AlTaO4 in C2/c ((001) in-plane biaxial strain of +2.25%) was studied in GLLB-SC, where its calculated band gap equals 5.89 eV. Within HSE06@PBE, ordered MgGe0.5Sn0.5N2 in Pc ((001) in-plane biaxial strain of +1%) is found to have a calculated minimum vertical band gap of 2.689 eV. ordered Mg0.5Cd0.5S0.5Te0.5 in P3m1 ((0001) in-plane biaxial strain of +2%) was studied in WC, where its calculated minimum vertical band gap equals 0.548 eV. Within r2SCAN+D3(BJ), AlB2As3 in P-3m1 is found to have a calculated band gap of 0.00 eV. Within rev-vdW-DF2, ordered W0.5Mo0.5Te2 in P-6m2 (under biaxial strain of -2.4% in the (0001) plane, other dimensions fixed) (remark: doubtful) is found to have a calculated minimum vertical band gap of 1.023 eV. wurtzite GaN ((11-20) in-plane biaxial strain of +1.5%) was studied in MACE-MPA-0+D3(BJ) (machine-learned potential), where its lowest zone-centre optic mode frequency (negative when imaginary) equals 134.0 1/cm. CrPbO4 in Cmmm was studied in BLYP (remark: doubtful: it includes the strain energy of another functional's geometry), where its formation energy from the elements equals -1.34 eV per atom. Experiment gives CrPbO4 (P21/c) a formation enthalpy of -930.9 kJ/mol, or -1.608 eV/atom (298.15 K). Ta6O13 in C2/m ((001) in-plane biaxial strain of +0.8%) was studied in DFT-PBEsol, where its calculated band gap equals 0.00 eV. NiCuIn4 in I422 was studied in DFT-PBEsol (remark: doubtful: it includes the strain energy of another functional's geometry), where its formation energy from the elements equals -0.07 eV per atom. Within DFT-PBEsol, RbBa4Sb3O in I4/mcm ((001) in-plane biaxial strain of +1%) is found to have a calculated band gap of 0.89 eV. Within DFT-PBE, LaY3Al8 in P-4m2 is found to have a cell length a of 5.615 angstrom, a unit-cell edge length c of 7.956 angstrom, a crystal density of 4.114 g/cc and an average nearest-neighbor distance of 2.942 angstrom. Within DFT-PBEsol, BaHfZn2 in P4/mmm is found to have a volume per atom of 22.6 Å³ per atom. KLaZr2O6 in Fm-3m was studied in DFT-r2SCAN, where its CBM effective mass equals 2.91 mₑ. K2TaNbO6 in R3m (-1.5% biaxial strain in the (0001) plane) was studied in rev-vdW-DF2, where its CBM effective mass equals 0.44 mₑ. zinc-blende GaAs in F-43m ((110) in-plane biaxial strain of -0.75%) was studied in bond-order (force field) (remark: without LO-TO splitting), where its maximum zone-center phonon frequency (no LO-TO splitting) equals 309 1/cm. In the lab, unstrained GaAs (F-43m) shows a highest zone-centre phonon of 269 cm⁻¹ (far-infrared ellipsometry). Au3Cd in P63/mmc was studied in DFT-PBE, where its crystal density equals 15.67 g/cc, its cell length a equals 5.915 angstrom, its unit-cell edge length c equals 4.920 angstrom and its average distance from the Au site to its 12 nearest neighbors equals 2.976 angstrom.